- Na$_2$MgSnSe$_4$ [I$\bar{4}$]: PET-OMAD-S (machine-learned potential) (remark: without LO-TO splitting) highest optical phonon frequency at Γ 299 cm⁻¹
- CuAlBr$_4$ [C2]: GGA-PBEsol mean atomic volume 28.6 Å³/atom [experiment: CuAlBr4 (P-42c): volume = 29.04 Å³/atom (293 K, diffraction)]
- hexagonal YInO$_3$ [P6$_3$cm], vanadium at the In position, 1 in every 6 substituted: GGA-PBEsol (remark: doubtful: the moment doesn't fit the electron count, so bands are partly filled on this k-mesh) total spin moment m$_s$ of the cell 1.875 Bohr magnetons, maximum atom-resolved spin moment 1.350 Bohr magnetons
- rutile SnO$_2$ [P4$_2$/mnm]: HSE calculated largest energy gap near the Fermi level 2.860 eV, calculated ε(lowest unoccupied) − ε(highest occupied) 2.860 eV [experiment: band gap = 3.6 eV (300 K, optical)]
- Nb$_5$Mo$_3$ [P4/mmm], (110) slab, 11.3 Å thick layer: SevenNet-0 (machine-learned potential) γ$_{surf}$ 2.45 J/m^2
- MgVCo$_2$ [P4/mmm], (110) slab, 4.0 Å thick layer: GGA-PBEsol work function 4.24 eV
- ramsdellite TiO$_2$ [Pnma], Ag at the Ti position (AgTi), 1 in every 8 substituted: HSE lattice parameter a 9.614 Å, b-axis lattice constant 2.964 Å, unit-cell parameter c 4.931 Å, average nearest-neighbor distance at the 6-coordinate dopant site 2.070 Å, volumetric strain based on volume per atom 3.066 %
- Rb2PdF3Cl [Amm2], neutral Pd interstitial, 28-atom cell, from the pure elements: GGA-PBEsol defect formation energy 1.87 eV